DFT results

rhombohedral GaMn3Li2O8 (space group R-3m, #166) (at 16 GPa) was studied in DFT-r2SCAN, where its volume equals 8.8 Å³/atom.
Within DFT (LDA), trigonal GeSSe (space group P3m1, #156) is found to have a volume of 20.2 Å³/atom.
In3NPAs (space group P3m1) was studied in DFT-PBE, where its volume equals 24.2 Å³/atom.
tetragonal GeIn2S2Te2 (space group I-4m2, #119) was studied in DFT-r2SCAN, where its volume equals 26.6 Å³/atom.
Within DFT-PBEsol, cubic FeHfSe (space group F-43m, #216) (+1.2% uniaxial strain along [111]) is found to have a volume of 15.8 Å³/atom.
Within PET-OMat-S (machine-learned potential), orthorhombic Cd2SSe (space group I2_12_12_1, #24) (-2% biaxial strain in the (001) plane) is found to have a volume of 27.6 Å³/atom.
When MgS (Fm-3m) is measured, the volume is 17.61 Å³/atom (diffraction). MgS (space group P63mc) was studied in DFT (LDA), where its volume equals 21.9 Å³/atom.
rhombohedral ScYO3 (space group R32, #155) was studied in DFT-r2SCAN, where its volume equals 13.1 Å³/atom.
monoclinic MoTiN2O2 (space group C2/m, #12) (-0.5% biaxial strain in the (010) plane) was studied in DFT-PBEsol, where its volume equals 12.3 Å³/atom.
Measurements on unstrained BN (P63/mmc) find a volume of 9.04 Å³/atom (diffraction). Within GFN1-xTB (tight binding), h-BN (space group P6_3/mmc, #194) (-1.2% uniaxial strain along [11-20]) is found to have a volume of 9.1 Å³/atom.
trigonal Zn3Cd3S5Se (space group P3m1, #156) was studied in MACE-MPA-0 (machine-learned potential), where its volume equals 23.7 Å³/atom.
orthorhombic PdPBr (space group P2_12_12_1, #19) was studied in DFT-PBE, where its volume equals 21.8 Å³/atom.
Within r2SCAN+rVV10, tetragonal MnAl (space group P4/mmm, #123) (remark: not the ground state; doubtful: it relaxed to a cell whose proportions differ from the given one's by over 8%) is found to have a volume of 14.0 Å³/atom.
Within DFT-PBE, orthorhombic MoW2S6O3 (space group Cmmm, #65) (at 1 GPa) is found to have a volume of 22.9 Å³/atom.
In the lab, CdH2O2 (Cm) shows a volume of 9.85 Å³/atom (diffraction). trigonal CdH2O2 (space group P-3m1, #164) was studied in DFT (LDA), where its volume equals 9.1 Å³/atom.
monoclinic AlCuCl2Br2 (space group Cm, #8) was studied in PBE+D3(BJ), where its volume equals 23.2 Å³/atom.